Q: What does r2SCAN+rVV10 give for the (110) surface of NiSn6Bi (C2/m) (3.4 Å film)?
A: The surface energy σ is 0.74 J/m^2.

Task: estimate the r²SCAN result for the (100) facet of ordered CuIn$_{0.5}$Al$_{0.5}$Se$_2$ (I$\bar{4}$2m) (14.2 Å thick film).
Answer: valence band maximum below the vacuum level 4.76 eV

Q: What does r²SCAN give for Sb substituting for Se (next to 1 Cu and 1 Nb) in KCu2NbSe4 (Pm) (1 in 16)?
A: The theoretical energy gap between occupied and unoccupied states is 0.418 eV.

Task: estimate the GGA-PBEsol result for the (010) surface of CuHgO2 (C2/m) (7.5 Å film).
Answer: electronic DOS in a window of about ±0.2 eV centered on the Fermi energy 0.367 states/eV per atom, degree of spin polarisation around E$_F$ 49.58 % and largest local spin magnetic moment μ$_{spin}$ 0.301 Bohr magnetons

Q: What does DFT-LDA give for AgZn$_3$InS$_5$ (P1)?
A: The theoretical widest gap in the density of states around E$_F$ is 1.211 eV and the theoretical energy gap between occupied and unoccupied states is 1.211 eV.

Task: estimate the HSE result for a neutral vacant Ga site (site 2 of 5) in ordered BaIn$_{0.5}$Ga$_{3.5}$ (P$\bar{4}$m2) (relative to the pure elements, supercell of 30 atoms) (remark: doubtful: it includes the strain energy of another functional's geometry).
Answer: formation energy E$_f$ 0.81 eV

Task: estimate the GGA-PBEsol result for the (100) surface of NbPd (C2/m) (18.1 Å film).
Answer: theoretical energy gap 0.00 eV

Q: What does HSE give for Al substituting for Pb in Pb$_2$TiNbO$_6$ (Fm$\bar{3}$m) (sublattice concentration 1/8)?
A: The energy of substitution is 0.38 eV.

Q: What does r²SCAN give for Ga$_6$PAs$_5$ (R3)?
A: The lattice parameter a is 6.872 Å and the c lattice constant is 19.63 Å.

Task: estimate the HSEsol result for a neutral Ga vacancy (4-fold site) in SrRu2IrGa4 (R-3m) (32-atom cell).
Answer: electronic DOS in a window of about ±0.4 eV centered on the Fermi energy 0.418 states/eV per atom

Q: What does BEEF-vdW give for Al substituting for Ga (2-fold site) in CoGa$_5$ (I4/mcm) (sublattice concentration 1/20)?
A: The electronic DOS in a window of about ±0.4 eV centered on the Fermi energy is 0.414 states/eV per atom.

Q: What does DFT-LDA give for the (11$\bar{2}$0) facet of ordered Sn$_{0.25}$Ge$_{0.75}$ (R$\bar{3}$) (15.5 Å thick film)?
A: The workfunction is 4.51 eV.

Task: estimate the OFR2 result for a neutral Se-on-B antisite in Y$_5$BSe$_4$ (I4/m) (relative to the pure elements, supercell of 40 atoms) (remark: doubtful: it includes the strain energy of another functional's geometry).
Answer: formation energy E$_f$ -2.71 eV

Q: What does GGA-PBEsol give for Y$_5$BiSc$_2$O$_{12}$ (P1) (remark: doubtful)?
A: The directional harmonic mean hole mass ⟨1/m$_h$*⟩⁻¹ is 4.442 m_e.

Task: estimate the r²SCAN result for the (10$\bar{1}$1) facet of Ta$_6$V$_7$ (R$\bar{3}$m) (8.5 Å thick film).
Answer: surface energy σ 2.89 J/m^2

Task: estimate the r²SCAN result for a neutral vacant Pt site in Mg$_5$Pt$_4$Zn$_4$ (P$\bar{1}$) (relative to the pure elements, supercell of 26 atoms).
Answer: formation energy E$_f$ 1.92 eV

Task: estimate the HSE result for CaAu$_6$Zn$_6$ (P6/mmm).
Answer: electronic DOS in a window of about ±0.4 eV centered on the Fermi energy 0.290 states/eV per atom

Task: estimate the r2SCAN+D4 result for a neutral vacant Sb site (next to 2 Al and 2 In) in ordered In$_{0.25}$Al$_{0.75}$As$_{0.25}$Sb$_{0.75}$ (Pm) (32 atoms per supercell) (remark: doubtful).
Answer: net spin magnetisation per cell 0.147 Bohr magnetons and largest local spin magnetic moment μ$_{spin}$ 0.018 Bohr magnetons

Task: estimate the mBEEF result for a neutral Au vacancy (4-fold site) in Sr3Mg2Au4Ga2 (P-3m1) (33-atom cell).
Answer: electronic DOS in a window of about ±0.4 eV centered on the Fermi energy 0.514 states/eV per atom

Q: What does r2SCAN+D3(BJ)-ATM give for As substituting for N (next to 3 Ca, 2 Hf and 1 Zr) in Ca$_3$HfZr$_2$N$_6$ (C2/m) (sublattice concentration 1/18)?
A: The energy of substitution is 3.56 eV.

Task: estimate the GGA-PBEsol result for Na substituting for Zr in L12 ZrRh$_3$ (sublattice concentration 1/8) (remark: doubtful).
Answer: energy of substitution 4.71 eV

Task: estimate the GAM result for a neutral vacant Sn site (9-fold site) in LaRhSn$_3$ (I4mm) (relative to the pure elements, supercell of 25 atoms) (remark: doubtful: it includes the strain energy of another functional's geometry).
Answer: formation energy E$_f$ 1.19 eV

Q: What does PET-OMat-S (machine-learned potential) give for manganese gold nitride (Mn2AuN) (R-3m)?
A: The Hill-averaged shear modulus G$_H$ is 60.44 GPa, the Young's modulus (Voigt–Reuss–Hill average) is 159.0 GPa, the elastic constant C$_{11}$ is 244.2 GPa, the elastic constant C$_{12}$ is 116.3 GPa, the elastic constant C$_{13}$ is 98.74 GPa and the elastic constant C$_{33}$ is 190.8 GPa.

Q: What does r²SCAN give for YCoAl$_2$ (Cmcm)?
A: The lattice parameter a is 4.006 Å, the unit-cell parameter b is 10.12 Å, the c lattice constant is 6.963 Å, the ρ is 4.748 g/cm^3, the ⟨d$_{NN}$⟩ is 2.535 Å and the closest atom–atom distance is 2.455 Å.

Q: What does GGA-PBEsol give for the (010) surface of TbH2O2Cl (P21/m) (3.6 Å film) (remark: not the ground state)?
A: The largest local spin magnetic moment μ$_{spin}$ is 5.804 Bohr magnetons.

Q: What does GGA-PBEsol give for Ba substituting for Cs in CsFeF$_4$ (Pbcm) (sublattice concentration 1/4) (remark: not the ground state)?
A: The lattice parameter a is 6.254 Å, the unit-cell parameter b is 7.833 Å, the c lattice constant is 7.850 Å, the average nearest-neighbor distance at the 11-coordinate dopant site is 3.015 Å and the volume change per atom is -3.207 %.

Task: estimate the GGA-PBEsol result for Se substituting for Bi in rhombohedral perovskite BiAlO$_3$ (sublattice concentration 1/8) (remark: doubtful: the moment doesn't fit the electron count, so bands are partly filled on this k-mesh).
Answer: net spin magnetisation per cell 0.851 Bohr magnetons and largest local spin magnetic moment μ$_{spin}$ 0.339 Bohr magnetons

Task: estimate the PBEsol+DMFT result for NbNi$_2$Al$_5$ (I4/mmm).
Answer: largest paramagnetic-state d-shell local moment at long times 0.077 Bohr magnetons, maximum instantaneous local moment of a d shell 1.692 Bohr magnetons and QP mass enhancement 1.085

Q: What does rVV10 give for the (110) facet of In$_2$F$_3$ (C2/m) (8.2 Å thick film)?
A: The EA is 3.83 eV.

Q: What does GGA-PBEsol give for Se substituting for As in Rb$_5$AgAs$_2$ (R$\bar{3}$m) (sublattice concentration 1/8) (remark: doubtful)?
A: The energy of substitution is -0.68 eV.

When SrHfO3 (Pnma) is measured, the band gap is 6.1 eV (film, spectroscopic ellipsometry).
Task: estimate the evGW0@r2SCAN result for orthorhombic SrHfO$_3$ (Pnma).
Answer: theoretical widest gap in the density of states around E$_F$ 6.163 eV and theoretical energy gap between occupied and unoccupied states 6.163 eV

Q: What does HSE give for the (010) facet of Ru$_2$CoNiGe$_4$ (Cm) (5.6 Å thick film) (remark: doubtful: it includes the strain energy of another functional's geometry)?
A: The surface energy σ is 1.73 J/m^2.